Calculated properties

ScAlN2 in P4mm, neutral Al vacancy (site 2 of 3), 48-atom cell
functional: PBE0
remark: doubtful: the moment doesn't fit the electron count, so bands are partly filled on this k-mesh
calculated widest gap near the Fermi level: 0.434 eV
calculated gap between filled and empty levels: 0.000 eV
net spin moment of the cell: 2 μB
largest spin moment on one atom: 0.504 μB

In3N2P in R3, Pb-on-In substitution (Pb(In)) (site 3 of 4), 1 in 12
functional: HSE
remark: doubtful: the moment doesn't fit the electron count, so bands are partly filled on this k-mesh
calculated widest gap near the Fermi level: 0.341 eV
calculated gap between filled and empty levels: 0.000 eV
net spin moment of the cell: 0.750 μB
largest spin moment on one atom: 0.121 μB

BaTiO3 in Amm2
functional: r²SCAN
calculated widest gap near the Fermi level: 2.552 eV
calculated gap between filled and empty levels: 2.552 eV
measured: BaTiO3 (perovskite, P4mm): band gap 3.3 eV (approximate)

Cd6HgSeTe6 in R3m
functional: HSE
calculated widest gap near the Fermi level: 0.876 eV
calculated gap between filled and empty levels: 0.876 eV

NaTl3Cu4Te2O12 in C2/m, Ag-on-Cu substitution (Ag(Cu)), 1 in 8
functional: HSE
remark: not the ground state
calculated widest gap near the Fermi level: 1.925 eV
calculated gap between filled and empty levels: 1.925 eV
largest spin moment on one atom: 0.741 μB

TlAlI4 in P21/c, Se substituting for I (site 1 of 4), 1 in 16
functional: DD-RSH-CAM
calculated widest gap near the Fermi level: 2.889 eV
calculated gap between filled and empty levels: 2.263 eV
net spin moment of the cell: 1 μB
largest spin moment on one atom: 0.446 μB

MgS in Pmmn, neutral S self-interstitial (S(i)), 72-atom cell
functional: r2SCAN+D4
calculated widest gap near the Fermi level: 3.265 eV
calculated gap between filled and empty levels: 3.265 eV

Cu2HgGeS3Se in Cm, In-on-Hg substitution (In(Hg)), 1 in 4
functional: HSE
calculated widest gap near the Fermi level: 0.718 eV
calculated gap between filled and empty levels: 0.000 eV

AgPb2ClBr4 in C2/m
functional: LAK
calculated widest gap near the Fermi level: 2.497 eV
calculated gap between filled and empty levels: 2.497 eV

NaCoNi2O6 in C2/m, N-on-O substitution (N(O)) (site 1 of 2), 1 in 30
functional: HSE
calculated widest gap near the Fermi level: 2.106 eV
calculated gap between filled and empty levels: 2.106 eV
net spin moment of the cell: 1 μB
largest spin moment on one atom: 0.442 μB

Cs2CoS2F in P-3m1
functional: HSE
calculated widest gap near the Fermi level: 2.148 eV
calculated gap between filled and empty levels: 2.148 eV

K2HfPoO6 in Fm-3m, Ta-on-Hf substitution (Ta(Hf)), 1 in 4
functional: GGA-PBEsol
calculated widest gap near the Fermi level: 1.773 eV
calculated gap between filled and empty levels: 0.000 eV

Li2O in Fm-3m, Be-on-Li substitution (Be(Li)), 1 in 32
functional: LDA
remark: doubtful: the moment doesn't fit the electron count, so bands are partly filled on this k-mesh
calculated widest gap near the Fermi level: 4.804 eV
calculated gap between filled and empty levels: 0.000 eV
measured: undoped Li2O (Fm-3m): optical gap 6.6 eV (optical absorption)

Rb2NaCrCl6 in Fm-3m, Zn-on-Cr substitution (Zn(Cr)), 1 in 4
functional: HSE
calculated widest gap near the Fermi level: 1.976 eV
net spin moment of the cell: 8 μB
largest spin moment on one atom: 2.903 μB

ZnSb2 in P43212, Cd-on-Zn substitution (Cd(Zn)), 1 in 8
functional: HSE
calculated widest gap near the Fermi level: 1.196 eV
calculated gap between filled and empty levels: 1.196 eV

CuHg2GaSe4 in I-42m
functional: HSEsol
calculated widest gap near the Fermi level: 0.367 eV
calculated gap between filled and empty levels: 0.367 eV